Simulation summary

Ti5TaIr2 (#115) by r²SCAN => cell length a 5.024 Å, c 5.010 Å
KScTi2O6 (#15) by HSE => cell length a 9.304 Å, b 11.67 Å, c 6.359 Å, D_calc 2.883 g cm⁻³, mean NN distance 1.914 Å, conventional unit cell angle β 113.1 deg
CsGaS3 (#14), substitutional tin on the gallium site (SnGa), 1 in 8 by r²SCAN => cell length a 7.607 Å, b 12.79 Å, c 6.527 Å, average distance from the dopant site to its 4 nearest neighbors 2.577 Å, change in average atomic volume 2.137 %
HfTiNiSi2 (#119) by r²SCAN => cell length a 3.805 Å, c 10.51 Å, D_calc 7.445 g cm⁻³, mean NN distance 2.465 Å, minimum interatomic distance 2.287 Å
Ba2AuN (#166), substitutional phosphorus on the nitrogen site (PN), 1 in 13 by HSE => cell length a 4.110 Å, c 23.96 Å, average distance from the dopant site to its 6 nearest neighbors 3.085 Å, change in average atomic volume 2.095 %
Pt7Pd2 (#162) by r²SCAN => cell length a 4.810 Å, c 6.818 Å, D_calc 19.19 g cm⁻³, mean NN distance 2.770 Å, minimum interatomic distance 2.770 Å
ordered Cd0.375Zn0.625O (#156), substitutional nickel on the zinc site (NiZn) (site 5 of 5), 1 in 15 by r²SCAN => cell length a 3.340 Å, c 22.08 Å, average distance from the dopant site to its 4 nearest neighbors 1.961 Å, change in average atomic volume -0.164 %
NiCu2Sn4 (R-3m) by r²SCAN => cell length a 4.208 Å, c 26.61 Å, D_calc 8.067 g cm⁻³, mean NN distance 2.581 Å, minimum interatomic distance 2.485 Å
Ti8Ag4Al19Fe (#139) by r²SCAN => cell length a 8.014 Å, c 15.58 Å
MnFe4 (#2) by GGA-PBEsol => cell length a 2.396 Å, b 3.944 Å, c 6.079 Å, D_calc 8.587 g cm⁻³, mean NN distance 2.396 Å, average distance from Fe to its 8 nearest neighbors 2.410 Å
cubic spinel zinc gallate, substitutional rhodium on the zinc site (RhZn), 1 in 4 by r²SCAN => cell length a 8.388 Å, average distance from the dopant site to its 4 nearest neighbors 2.084 Å, change in average atomic volume 2.177 %
Au5SiSb (#123), substitutional indium on the gold site (InAu) (12-fold site), 1 in 20 by r²SCAN => cell length a 4.370 Å, c 6.987 Å, average distance from the dopant site to its 12 nearest neighbors 3.071 Å, change in average atomic volume 1.429 %
IrCo5 (P-62m) by r²SCAN => cell length a 4.400 Å, c 4.086 Å
BaIn2O4 (P21/m), Ga substituting for In (site 1 of 2), 1 in 8 by r²SCAN => cell length a 6.314 Å, b 4.334 Å, c 8.037 Å, average distance from the dopant site to its 6 nearest neighbors 2.076 Å, change in average atomic volume -1.990 %
TiNbFe4 (#216), substitutional copper on the iron site (CuFe), 1 in 16 by r²SCAN (remark: doubtful) => cell length a 6.852 Å, average distance from the dopant site to its 6 nearest neighbors 2.454 Å, change in average atomic volume -0.189 %
germanium diselenide (GeSe2) (#122) by r²SCAN => cell length a 5.959 Å, c 9.535 Å; vs expt.: a = 5.731, c = 9.691 Å (powder X-ray diffraction)
PbHgSe2 (P3m1) by HSE => cell length a 4.345 Å, c 7.370 Å, D_calc 7.796 g cm⁻³, mean NN distance 2.729 Å, average distance from Se to its 3 nearest neighbors 2.764 Å
ordered Ga0.4Al0.6N (#44), substitutional cadmium on the gallium site (CdGa), 1 in 10 by r²SCAN => cell length a 3.129 Å, b 15.73 Å, c 4.450 Å, average distance from the dopant site to its 4 nearest neighbors 2.172 Å, change in average atomic volume 1.455 %
Ca3Ni4Sn4 (#217) by r²SCAN => cell length a 7.717 Å
Ga5AlAs2Sb4 (Pmm2) by r²SCAN => cell length a 4.239 Å, b 4.242 Å, c 17.91 Å
Cd8S3Se5 (P3m1), Sb substituting for Se (site 2 of 5), 1 in 15 by r²SCAN => cell length a 4.272 Å, c 28.10 Å, average distance from the dopant site to its 4 nearest neighbors 2.758 Å, change in average atomic volume 0.851 %
Pd5Cu3 (#65) by r²SCAN => cell length a 7.423 Å, b 7.736 Å, c 3.823 Å
Sr2Sb2O2S3 (#12), substitutional arsenic on the sulfur site (AsS) (10-fold site), 1 in 9 by r²SCAN => cell length a 13.02 Å, b 3.906 Å, c 9.562 Å, average distance from the dopant site to its 10 nearest neighbors 3.129 Å, change in average atomic volume 1.321 %
ordered Mg0.5Zn0.5O, film with its surfaces parallel to the (001) planes, about 12 Å thick ({110} on the underlying cubic axes) by GGA-PBEsol => cell length a 3.008 Å, b 4.241 Å, mean NN distance 2.067 Å, distance between the outermost atomic planes 10.33 Å